DFT (PBEsol) run on Mg2YBiO6 in R3 finished: V/N = 12.2 A^3/atom
DFT (r2SCAN) run on CuAlSnSe4 in I-4, +1% biaxial strain in the (001) plane finished: V/N = 25.4 A^3/atom
PET-MAD-S 1.6 (machine-learned potential) run on Ba2CdIn in Immm finished: V/N = 38.3 A^3/atom
DFT (PBEsol) run on Ba2MnTeO6 in Fm-3m, -0.75% biaxial strain in the (001) plane (remark: not the ground state) finished: V/N = 13.5 A^3/atom; vs measured: unstrained Ba2MnTeO6 (Fm-3m): volume 13.91 Å³/atom (diffraction)
MACE-MPA-0 (machine-learned potential) run on NaCeS2 in R-3m finished: V/N = 24.9 A^3/atom
SevenNet-0 (machine-learned potential) run on NaInSnF6 in P312, -0.5% biaxial strain in the (0001) plane finished: V/N = 18.7 A^3/atom
DFT (PBEsol) run on Al4GaNAs4 in I-4 finished: V/N = 19.5 A^3/atom
HSE12s run on ordered W0.5Mo0.5Si in P2_1/m finished: V/N = 13.8 A^3/atom